DFT results

BLYP predicts that AuAg2LiNa2C6 (C2, #5) has a formation energy of -0.02 eV/atom.

r2SCAN gives Cu3Pd (Cmcm, #63) a density of states within about 0.2 eV of the Fermi level of 0.310 states/eV per atom.

HSE06 gives ZnNaRbO2 (C2/c, #15) a computed band gap of 3.39 eV.

CHGNet 0.3.0+D3(BJ) (machine-learned potential) predicts that chalcopyrite copper gallium selenide (I-42d, #122) (uniaxial [100] strain of -1.6%) has a lowest optical phonon at the zone centre (negative if imaginary) of 23.21 cm⁻¹.

HSE12s+SOC predicts that Pd2WTi3 (Cmmm, #65) has a computed band gap of 0.00 eV.

Stillinger-Weber (force field) predicts that Zn2CdSeTe2 (Imm2, #44) has a volume of 28.1 Å³/atom.

r2SCAN predicts that AlB5N6 (P3m1, #156) (biaxially strained by +1.5% in the (0001) plane) has an energy relative to the unstrained cell of 7.422 meV/atom and a mean in-plane stress, positive in tension of 12.27 GPa.

PBEsol predicts that Zn4Hg2S5Se (R3m, #160) (biaxially strained by +2% in the (0001) plane) has a lowest optical phonon at the zone centre (negative if imaginary) of 21.97 cm⁻¹.

LDA gives GaInTe3 (Cmc21, #36) a computed band gap of 0.33 eV.

HSE12 gives Ca3YLu2Rh6 (Cmmm) a computed band gap of 0.00 eV.

r2SCAN predicts that CdKSbBrCl5 (P1, #1) has a lowest optical phonon at the zone centre (negative if imaginary) of 28.14 cm⁻¹, a mean electronic relative permittivity of 3.179 and a long-wavelength refractive index (mean over directions) of 1.783.

PBEsol gives Fe2RuOsP8 (C2/m, #12) a volume of 13.4 Å³/atom.

mBEEF predicts that zinc(II) selenide (ZnSe) (Fm-3m, #225) has a volume of 19.3 Å³/atom. Experimentally, ZnSe (F-43m) has a volume of 22.55 Å³/atom (diffraction).

PBEsol predicts that BiMg2SbO6 (R-3, #148) (remark: without LO-TO splitting) has a highest zone-center phonon of 679 cm-1.

HSE06 predicts that Ir2HfSc2 (P-3m1, #164) (uniaxial [11-20] strain of +2.25%) has a density of states within about 0.2 eV of the Fermi level of 0.511 states/eV per atom, an energy relative to the unstrained cell of 4.123 meV/atom and a uniaxial stress, positive in tension of 2.969 GPa.

LDA predicts that Ta5MoCN5 (P3m1) (remark: doubtful: it includes the strain energy of another functional's geometry) has a formation energy of -1.22 eV/atom.

LDA predicts that 1T-germanium diiodide (+1.5% (0001) biaxial strain, out-of-plane dimension fixed) has an energy relative to the unstrained cell of 2.484 meV/atom and a mean in-plane stress, positive in tension of 0.847 GPa.

PBEsol gives NbLaCa2O6 (I4/m, #87) a formation energy of -2.97 eV/atom.

LAK gives ε-zirconium dihydride (I4/mmm, #139) a density of states within about 0.4 eV of the Fermi level of 0.215 states/eV per atom.

HSE06 predicts that Zn2HgCdTe4 (Cm, #8) (uniaxial [100] strain of +1%) has a computed smallest direct gap of 1.198 eV, an energy relative to the unstrained cell of 0.616 meV/atom and a uniaxial stress, positive in tension of 0.618 GPa.

r2SCAN predicts that CdS (R3m) has a static dielectric constant of 9.0. Measurements on CdS (P63mc) find a static permittivity of 9.53 (single crystal, SAW substrate).

r2SCAN gives gallium(III) nitride (GaN) (P42/mnm, #136) a volume of 12.0 Å³/atom. In the lab, GaN (P63mc) shows a volume of 11.52 Å³/atom (diffraction).

r2SCAN gives NiK4P2S8 (P-1, #2) (remark: doubtful) a hole mass (harmonic mean over directions) of 5.362 m_e.

PBEsol predicts that PtPdGe (P4/nmm, #129) has a volume of 15.6 Å³/atom.

PBEsol gives lanthanum tungsten nitride (LaWN3) (Cmcm, #63) a volume of 14.9 Å³/atom.

MS0 gives Al2GaP3 (P3m1, #156) (under 8 GPa pressure) a computed band gap of 1.97 eV.

r2SCAN gives AlCuMo (P4/nmm, #129) a resistivity at 300 K of 22.5 μΩ cm.

r2SCAN gives BiSrS2Cl (C2/m, #12) a density of 4.478 g/cm³, a mean distance to the nearest neighbour of 2.734 Å, a lattice constant a of 13.98 Å, a lattice constant b of 4.111 Å, a lattice constant c of 10.23 Å and a β of the conventional cell of 91.72 °.

PBEsol gives AlZnTi4N2 (P-6m2, #187) (remark: without LO-TO splitting) a highest zone-center phonon of 623 cm-1.

HSE06 gives gamma''-Ni3Nb a volume of 11.9 Å³/atom. As measured, Ni3Nb (I4/mmm) has a volume of 12.14 Å³/atom (diffraction).

HSE06 predicts that AgIrTi4 (P4/mmm, #123) (under 2 GPa pressure) has a computed band gap of 0.00 eV.

r2SCAN predicts that Pd4Y3LaO10 (Pm, #6) (biaxially strained by +1.2% in the (001) plane) has a lattice constant a of 6.555 Å, a lattice constant b of 5.577 Å, a lattice constant c of 6.399 Å, a density of 7.038 g/cm³, a mean distance to the nearest neighbour of 2.099 Å and a shortest distance from Pd to its first shell of neighbours of 2.014 Å.